compound, space group, system, experiment, functional, remark, result
Y3PSbAs, #123, 1 + 1 superlattice, -, PBEsol, "doubtful: the k-mesh, or the interpolation on it, may be too coarse", density of states within about 0.4 eV of the Fermi energy 0.130 states/eV per atom
SrSe2Te, #113, -, -, MACE-MPA-0 (machine-learned potential), -, arithmetic mean of the Voigt and Reuss shear moduli 11.74 GPa; modulus of elasticity (Hill average) 31.16 GPa; stiffness matrix element C11 46.82 GPa; stiffness matrix element C12 34.30 GPa; stiffness matrix element C13 13.52 GPa; stiffness matrix element C33 55.95 GPa
CdRu2P, #63, -, -, BEEF-vdW, -, density of states within about 0.4 eV of the Fermi energy 0.667 states/eV per atom
HfZrNi2Ge4, P4mm, -, -, MS1, -, density of states within about 0.4 eV of the Fermi energy 0.618 states/eV per atom
Hf2As, #139, -, -, r2SCAN, -, mass density 12.61 g/cm^3; average nearest-neighbor distance ⟨d_NN⟩ 2.746 Å; lattice parameter a 3.898 Å; unit-cell edge length c 14.97 Å; mean Hf–neighbor distance (5 nearest neighbors) 2.791 Å
BaSrGa6Al2, Pmn21, 2 + 2 superlattice, -, PBEsol, -, average volume per atom 21.9 Å³ per atom
CoNi3Se4, #215, -, -, PET-OMat-S (machine-learned potential), -, average volume per atom 18.9 Å³ per atom
TiMgGa, #194, -, -, r²SCAN+D3(BJ)-ATM, -, formation energy from the elements -0.23 eV atom⁻¹
Cu4SnGeS2Te4, #31, 2 + 2 superlattice, -, r2SCAN, -, mean Sn–neighbor distance (4 nearest neighbors) 2.677 Å
HfWSi, #62, -, -, AM05, -, formation energy from the elements -0.69 eV atom⁻¹
Na2RhSbSe4, #11, 2 + 2 superlattice, -, r2SCAN, doubtful, conduction-band effective mass 0.62 mₑ
Ta3Te, Pm-3n, -, -, N12, -, average volume per atom 17.8 Å³ per atom
CsCl-type rhodium aluminide, -, -, -, MS2, -, density of states within about 0.4 eV of the Fermi energy 0.322 states/eV per atom
diplatinum silicide (Pt2Si), #139, -, volume 15.49 Å³/atom (diffraction), PET-OMat-S (machine-learned potential), -, average volume per atom 15.7 Å³ per atom
Hf2Ni8AgHg, P-4m2, 1 + 1 superlattice, -, PET-OMat-S (machine-learned potential), -, bulk elastic modulus 175 GPa
Ni3Pd3Cd2, P-3m1, 2 + 2 superlattice, -, HSE03, -, theoretical energy gap 0.00 eV